Calculated properties

Crystal	Symmetry	Case	Method	Remark	Result	experimental value
Al4Sb3Se	Cmmm, #65	at the lattice parameters of Sc4Sb3Se	WC	-	density of states within about 0.2 eV of the Fermi level 0.471 states/eV per atom	-
Fr8HfZrTe8	Amm2, #38	-	DFT-HSE06	-	calculated band gap 2.92 eV	-
In2SeS	P-3m1, #164	-	DFT (LDA)	without LO-TO splitting	highest zone-center phonon frequency 281 cm⁻¹	-
HfZrSi2	P4/mmm	+1% uniaxial strain along [100]	SevenNet-l3i5 (machine-learned potential)	-	lowest optical phonon at the zone centre (negative if imaginary) 80.15 cm⁻¹	-
Al3AsSeS2	Cm	-	r2SCAN+rVV10	-	formation energy -0.43 eV per atom	-
carbon dioxide	Pnma, #62	pressure: 2 GPa	HSE06+D3	-	volume 12.9 Å³ per atom	CO2 (Pa-3) at ambient pressure: volume 14.82 Å³/atom (150 K, diffraction)
PtWTe4	R-3m, #166	-	OFR2	doubtful: it includes the strain energy of another functional's geometry	formation energy -0.09 eV per atom	-
Ru5Co	Pmmm, #47	-	DFT-PBEsol	-	density of states within about 0.2 eV of the Fermi level 1.168 states/eV per atom	-